Computed values

compound, symmetry, functional, result, measured
monoclinic hafnium dioxide, "P2_1/c, No. 14", revPBE+D3, lattice constant a 5.122 Å; lattice constant b 5.215 Å; c 5.295 Å; interaxial angle β 99.36 deg, "a = 5.117, b = 5.175, c = 5.291 Å (on the paper's own axes)"
bismuth zinc oxyborate (Bi2ZnB2O7), "Pba2, No. 32", hybrid DFT (HSE06), lattice constant a 10.852 Å; lattice constant b 11.057 Å; c 4.898 Å, "a = 10.823, b = 11.016, c = 4.884 Å (293 K, diffraction, on the paper's own axes)"
Th7Rh3, P63mc, SCAN, lattice constant a 9.923 Å; c 6.243 Å, "a = 10.031, c = 6.287 Å (D102)"
scheelite SrWO4, I41/a, AM05, lattice constant a 5.434 Å; c 11.960 Å, "a = 5.414, c = 11.93 Å (powder, X-ray diffraction)"
spinel Ti2LiO4, "Fd-3m, No. 227", AM05, lattice constant a 8.363 Å, "a = 8.405 Å (spinel, powder X-ray diffraction)"
beryllium orthosilicate (Be2SiO4), "R-3, No. 148", BLYP, lattice constant a 12.632 Å; c 8.363 Å, "a = 12.472, c = 8.252 Å (phenacite, 298 K, X-ray diffraction)"
tetragonal lead titanium oxide, "P4mm, No. 99", rev-vdW-DF2, lattice constant a 3.877 Å; c 4.332 Å, "a = 3.902, c = 4.156 Å (tetragonal perovskite, single crystal, 298 K, neutron diffraction)"
Nb5Ga3, I4/mcm, OFR2, lattice constant a 10.264 Å; c 5.042 Å, "a = 10.306, c = 5.07 Å (W5Si3 type)"
C15 Al2Sc, -, SCAN, lattice constant a 7.551 Å, a = 7.58 Å (Cu2Mg type)
PtHg, P4/mmm, r²SCAN+D3, lattice constant a 2.984 Å; c 3.884 Å, "a = 2.971, c = 3.825 Å (diffraction)"
Zn3P2S8, P-4n2, MS2, lattice constant a 7.841 Å; c 9.039 Å, "a = 7.823, c = 9.053 Å (diffraction)"
In2Te3, Imm2, B3LYP, lattice constant a 4.525 Å; lattice constant b 13.703 Å; c 6.579 Å, -
rock-salt RbH, Fm-3m, r²SCAN0, lattice constant a 5.992 Å, "a = 6.037 Å (rock salt, X-ray diffraction)"
intermetallic AuIn2, "Fm-3m, No. 225", revPBE+D3, lattice constant a 6.552 Å, a = 6.515 Å (fluorite type)
B2 AuSc, -, DFT (PBE), lattice constant a 3.405 Å, a = 3.369 Å (experimental lattice constant quoted from earlier work)
BaZnF4, Cmc21, r²SCAN+D3, lattice constant a 4.209 Å; lattice constant b 14.401 Å; c 5.790 Å, "a = 4.191, b = 14.513, c = 5.836 Å (10 K, diffraction, on the paper's own axes)"
Cs2CdSn3Se8 (cesium cadmium tin selenide), "P2_12_12_1, No. 19", optB86b-vdW, lattice constant a 7.963 Å; lattice constant b 12.610 Å; c 18.549 Å, "a = 7.934, b = 12.734, c = 18.539 Å (293 K, diffraction, on the paper's own axes)"
CsCl-type CoHf, -, r²SCAN+D4, lattice constant a 3.163 Å, a = 3.164 Å (diffraction)
holmium ferrite (HoFeO3), "Pnma, No. 62", revPBE, lattice constant a 5.668 Å; lattice constant b 7.704 Å; c 5.300 Å, "a = 5.591, b = 7.602, c = 5.278 Å (diffraction, on the paper's own axes)"
titanite-type CaSi2O5, C2/c, B3LYP, lattice constant a 6.426 Å; lattice constant b 8.436 Å; c 6.617 Å; interaxial angle β 113.82 deg, "a = 6.342 Å (single crystal, single-crystal X-ray diffraction at room pressure, on the paper's own axes)"
D8m pentamolybdenum trisilicide, -, LAK, lattice constant a 9.717 Å; c 4.940 Å, "a = 9.642, c = 4.909 Å"
CsCl-type AgY, -, optB86b-vdW, lattice constant a 3.604 Å, "a = 3.62 Å (CsCl type, 298 K)"
tetragonal BiOBr, P4/nmm, vdW-DF3-opt2, lattice constant a 3.941 Å; c 8.127 Å, "a = 3.929, c = 8.115 Å (powder XRD)"
intermetallic MoPt, "Pmma, No. 51", revPBE+D3, lattice constant a 4.438 Å; lattice constant b 2.708 Å; c 4.890 Å, "a = 4.475, b = 2.729, c = 4.914 Å (on the paper's own axes)"